First-principles data

Sc2ZnS4 (space group Fd-3m, cubic) by hybrid DFT (HSE06) → calculated minimum vertical gap between the valence and conduction bands 1.57 eV [observed: band gap = 2.07 eV (powder, diffuse reflectance)]
BiCe2N2 (space group I4/mmm, tetragonal), (105) facet by r2SCAN+rVV10 → specific surface energy 1.06 J m-2
Pt3LiB (space group P-62m, hexagonal), (10-10) facet by DFT (r2SCAN) → specific surface energy 1.49 J m-2
3C-SiC:NV⁻ (Ge cap, Sn side, Sn back, strain (0, +2, +2)%) by PBE spin-spin tensor → ZFS parameter D 1672 MHz, ZFS parameter E 23.8 MHz
AgCdInS3 (space group R3m) by DFT (r2SCAN) → calculated band gap Eg 0.79 eV
Ru5V2HfGe2 (space group R-3m, rhombohedral), (0001) facet by RPBE → RPBE molecular adsorption energy of N2 -1.21 eV
ThPbF8 (space group P-4, tetragonal) by r2SCAN+rVV10 → enthalpy of formation -3.28 eV per atom
H|Si1Ge1|H at +0.27% strain with 19×10¹² holes per cm² by LDA (rigid bands) → bandgap Stark shift -20 meV, gate voltage -1.72 V, capacitance-equivalent thickness (CET) 1.69 nm
H|Si3|Br at −1.5% strain with 5×10¹² electrons per cm² by LDA (rigid bands) → bandgap Stark shift -56 meV
Si(111) terminated with 1/3 ML each of CH3, F and H at −1.5% strain by DFT-PBEsol → E_grafting -0.193 eV per site
wurtzite aluminum antimonide by r2SCAN+rVV10 → density ρ 4.23 g/cm³, E_hull (compound itself excluded from the hull) 8 meV atom⁻¹, energy of cohesion 3.50 eV per atom [observed: AlSb (F-43m): density = 4.26 g/cm³ (300 K); AlSb (zincblende, F-43m): cohesive energy = 3.3 eV per atom]
BaCsAs (space group F-43m, cubic) by r2SCAN+rVV10 → V/N 43.7 Å³/atom
Be2CaN2 (space group I4/mcm, tetragonal) by DFT (r2SCAN) → net magnetic moment μ 0.00 Bohr magnetons per atom
beta-calcium tetraborate, ion: Cu, by: interstitial by the learned potential PET-MAD (on structures that it relaxed and DFT didn't) → ML-potential diffusion barrier for interstitial Cu 1.31 eV
Ca center in 1e18 cm⁻³ doped Ga17In19N36 of thickness 700 nm by SRH generation in a device model with HSE06 levels and capture coefficients → base-10 logarithm of the dark current density -18.4 A/cm²
cesium nitrite (space group Cm, monoclinic), (100) facet by r2SCAN+rVV10 → specific surface energy 0.15 J m-2
uncharged SV defect in a (−1.4, +0.4, +1)%-strained 3C-SiC crystal by PBE spin-spin tensor → ZFS parameter D 1635 MHz, ZFS parameter E 31.8 MHz
ReMo3Hf2 (space group R-3m, rhombohedral) by DFT-PBE → enthalpy of formation -0.23 eV per atom
bcc thorium, (110) facet by DFT (r2SCAN) → work function 3.65 eV [observed: Th (Fm-3m): work function = 3.47 eV (photoelectric)]
SnPbF8 (space group I-4, tetragonal), (101) facet by band alignment in G0W0 (on r2SCAN's bands) → IP (G0W0) 13.18 eV, EA (G0W0, most stable surface) 7.74 eV
BMe(SC(C)(C)C)2, 150 °C by PBE-D3 → surface reaction energy on oxide -0.58 eV, log₁₀(selectivity for oxide) -0.71, log10 of the exposure required to coat the hole, in Pa·s 7.26, log10 fractional coverage, slower-reacting surface -0.35
Pt7NiV (space group P312, trigonal) by DFT (r2SCAN) → V/N 14.7 Å³/atom
Pt2NiB2 (space group R-3m, rhombohedral) by DFT-PBE → V/N 11.6 Å³/atom
germanium containing 10^18.8 gallium atoms per cm³ as grown in a 10^−2.5 bar hydrogen ambient at 900 °C by r2SCAN (remark: in holes, at the solubility limit) → log₁₀ of the upper limit on doping in cm⁻³ 20.94